DFT results

[PET-OMat-S (machine-learned potential)] C49 TiSi2: mean atomic volume = 14 Å³/atom [measured: TiSi2 (Fddd): volume = 14.14 Å³/atom (diffraction)]
[r2SCAN] ScPd5Ag2 (I4/mmm): mean atomic volume = 16 Å³/atom
[PBEsol] Cs2CeI6 (Fm-3m, No. 225): mean atomic volume = 45 Å³/atom
[PBEsol] La2Cu2SO3 (R-3m, No. 166): mean atomic volume = 21 Å³/atom
[MACE-MPA-0 (machine-learned potential)] Ru4Co4Ni3Rh (Fmm2, No. 42): mean atomic volume = 12 Å³/atom
[PET-OMAD-S (machine-learned potential)] Ag2CdGeSe3Te (Amm2): mean atomic volume = 27 Å³/atom
[PBEsol] AgSnCrSe3 (Cmcm, No. 63): mean atomic volume = 23 Å³/atom
[PBEsol] Cd5HgS2Se4 (P1): mean atomic volume = 27 Å³/atom
[r2SCAN] ordered Sn0.125Ge0.25Si0.625 (I-42m, No. 121): mean atomic volume = 22 Å³/atom
[SevenNet-l3i5 (machine-learned potential)] Sr8Ir4Co3Pt (R3m, No. 160): mean atomic volume = 33 Å³/atom
[PBEsol] HfZr3Ti4Ge4 (Amm2): mean atomic volume = 17 Å³/atom
[PBEsol] Sc2SbAsO8 (P-1): mean atomic volume = 11 Å³/atom
[PET-OMat-S (machine-learned potential)] ScTa3Ru4 (P4/mmm): mean atomic volume = 16 Å³/atom
[MACE-MPA-0 (machine-learned potential)] Pt4Ni5PdCu2 (I4mm, No. 107): mean atomic volume = 13 Å³/atom
[HSE06] LiAgC2 (P-6m2, No. 187): mean atomic volume = 17 Å³/atom
[r2SCAN] ordered Hg0.4Zn0.6Se0.8Te0.2 (Cm, No. 8): mean atomic volume = 27 Å³/atom
[PET-OMAD-S (machine-learned potential)] Mg4PdAg2Si (C2/m, No. 12): mean atomic volume = 17 Å³/atom
[PET-OMat-S (machine-learned potential)] BaSnS3 (Pnma, No. 62): mean atomic volume = 27 Å³/atom
[PBEsol] Fe2Co2Ni (R3m): mean atomic volume = 11 Å³/atom
[r2SCAN] AgSn5 (Cmmm, No. 65): mean atomic volume = 26 Å³/atom
[PBEsol] Cu2CdSnSSe3 (Cm, No. 8): mean atomic volume = 23 Å³/atom
[r2SCAN] ZrInSn2 (P4/mmm, No. 123): mean atomic volume = 24 Å³/atom
[r2SCAN] RhCuAg7 (Imm2, No. 44): mean atomic volume = 16 Å³/atom
[HISS] V14PdIr (Pm-3m, No. 221): mean atomic volume = 13 Å³/atom